Nb2TaVGe4Sb4 (space group I4mm) by PBEsol → average volume per atom 18.3 Å³/atom
As$_4$Te$_5$ (space group P2$_1$/m, No. 11) by r2SCAN+D3(BJ) → average volume per atom 32.9 Å³/atom
Pb$_2$CdSnSe$_2$S$_2$ (space group Pm, No. 6), ε$_{biax}$ = -1.6% in the (100) plane by SOGGA11 → average volume per atom 24.6 Å³/atom
Co-Ni-Al compound Co$_2$NiAl$_5$ (space group R$\bar{3}$m, No. 166), pressurized to 3 GPa by MACE-MPA-0 (machine-learned potential) → average volume per atom 13.6 Å³/atom
Ti2MoCu6 (space group P6/mmm), at 4.5 GPa by PBEsol → average volume per atom 12.4 Å³/atom
PbSnSTe (space group P2$_1$/m, No. 11) by WC → average volume per atom 28.7 Å³/atom
Nb-Cr-Mn-Ir compound Nb$_2$CrMn$_3$Ir$_6$ (space group C2/m, No. 12) by PBEsol (remark: doubtful) → average volume per atom 13.7 Å³/atom
Pt-Pd-Fe compound PtPd$_3$Fe$_4$ (space group I4/mmm, No. 139) by EAM (force field) → average volume per atom 13.2 Å³/atom
VFe5S8 (space group Pm) by r²SCAN → average volume per atom 15.5 Å³/atom
Zr-Ni-Bi compound ZrNiBi (space group Cmcm, No. 63) by r2SCAN+D3(BJ) → average volume per atom 21.6 Å³/atom
Ge4SSe2Te (space group P2/m), at 4.5 GPa by LDA → average volume per atom 20.4 Å³/atom
Mn-Fe-Co compound Mn$_2$FeCo (space group Amm2, No. 38) by PET-MAD-S 1.6 (machine-learned potential) → average volume per atom 10.2 Å³/atom
InGeTe$_2$ (space group P4/mmm, No. 123) by PBEsol → average volume per atom 27.4 Å³/atom
lead zirconium titanium oxide Pb$_3$ZrTi$_2$O$_9$ (space group P4/mmm, No. 123), pressurized to 3 GPa by SevenNet-0 (machine-learned potential) → average volume per atom 13.2 Å³/atom
Ba6Zn2AgIn3 (space group Immm) by HSE06 → average volume per atom 37.3 Å³/atom
Ta-Sn compound TaSn$_2$ (space group Fddd, No. 70) by PBEsol → average volume per atom 21.9 Å³/atom [measured: volume 22.04 Å³/atom (diffraction)]
Ta15Ru (space group Pm-3m) by PET-OMAD-S (machine-learned potential) → average volume per atom 17.4 Å³/atom
titanium tungsten nickel silicide TiWNi$_2$Si$_2$ (space group P2$_1$/m, No. 11), pressurized to 10 GPa by r²SCAN → average volume per atom 12.2 Å³/atom
CuTi4Al5 (space group P4/mmm) by r²SCAN → average volume per atom 15.4 Å³/atom
yttrium iron carbide Y$_2$FeC$_2$ (space group C2/m, No. 12), ε$_{biax}$ = +1.5% in the (001) plane by PET-OMat-S (machine-learned potential) → average volume per atom 15.9 Å³/atom
cubic ZrO$_2$ (space group Fm$\bar{3}$m, No. 225) by PBEsol+U → average volume per atom 10.8 Å³/atom [measured: volume 11.34 Å³/atom (diffraction)]
titanite-type CaSi$_2$O$_5$ by PBEsol → average volume per atom 10.1 Å³/atom [measured: volume 10.00 Å³/atom (diffraction)]
Nb-Mo-Co compound Nb$_5$Mo$_4$Co (space group P4/mmm, No. 123) by SevenNet-l3i5 (machine-learned potential) → average volume per atom 16.7 Å³/atom
gallium arsenide GaAs$_5$ (space group Cc, No. 9) by r2SCAN+D3(BJ) → average volume per atom 24.1 Å³/atom
TaVO5 (space group Pmc21), +3% biaxial strain in the (001) plane by PET-OMAD-S+D3(BJ) (machine-learned potential) → average volume per atom 15.4 Å³/atom [measured: unstrained TaVO5 (Pnma): volume 16.19 Å³/atom (diffraction)]
InScGe$_2$O$_7$ (space group C2, No. 5), C2 atomic arrangement with 33% mixed pairs by PBEsol → average volume per atom 12.6 Å³/atom
rubidium lithium lead sulfide RbLiPb$_2$S$_3$ (space group Cm, No. 8) by HSE06 → average volume per atom 33.4 Å³/atom
Sc$_4$PSeS$_2$ (space group P2/m, No. 10), ε$_{biax}$ = -1% in the (100) plane by r²SCAN → average volume per atom 18.5 Å³/atom
Pb$_4$SnS$_3$Se$_2$ (space group I4/mmm, No. 139) by r²SCAN → average volume per atom 27.5 Å³/atom
C$_7$Cl$_5$N (space group Pc, No. 7) by HSE06+D3 → average volume per atom 19.7 Å³/atom
Cd4 S1 Se1 Te2 (space group Pmm2, No. 25) by PET-OMat-S (machine-learned potential) → average volume per atom 32.0 Å³/atom
In2PAs (space group P-3m1), P-3m1 order with 25% unlike pairs by r²SCAN → average volume per atom 22.2 Å³/atom